First-principles data

When In$_3$ZnZr$_2$ (#119) is calculated with r²SCAN+rVV10, the bulk elastic modulus is 99 GPa.

We ran r²SCAN+U on Ni$_5$O$_6$ (#12) (remark: without scattering by spins) and found that its κ$_L$ along a at 300 K (BTE, r2SCAN+U) is 12.08 W/m·K, its b-axis κ$_L$ at 300 K from the phonon BTE with r2SCAN+U is 12.00 W/m·K, its r²SCAN+U Boltzmann transport lattice thermal conductivity κ$_{lat}$ along [001] at 300 K is 11.94 W/m·K, its lattice thermal conductivity along the most conductive direction at 300 K (BTE, r2SCAN+U) is 12.10 W/m·K and its κ$_l$,avg (300 K, isotopically pure, BTE, r²SCAN+U) is 12.17 W/m·K.

When ZnInAsS (R3m) is calculated with r²SCAN+rVV10, the lattice contribution to the thermal conductivity along a at 300 K (Boltzmann transport, r2SCAN functional) is 8.49 W/m·K, the κ$_{ph}$(300 K) parallel to b from the Peierls–Boltzmann equation at the r²SCAN level is 8.49 W/m·K, the r2SCAN BTE lattice thermal conductivity along c at 300 K is 8.74 W/m·K, the Λ$_{50}$ at 300 K (phonon BTE, r2SCAN) is 106.9 nm, the κ$_L$ (avg., isotopically pure, 300 K, r2SCAN-BTE) is 8.63 W/m·K and the 4-phonon to total scattering rate ratio for heat-carrying modes (phonon BTE, r2SCAN, 300 K) is 18.7 %.

We ran HSE06 on anatase-type ZrO2 (I41/amd) and found that its V/N is 14.2 A^3/atom. As measured, ZrO2 (P21/c) has a volume of 11.72 Å³/atom (diffraction).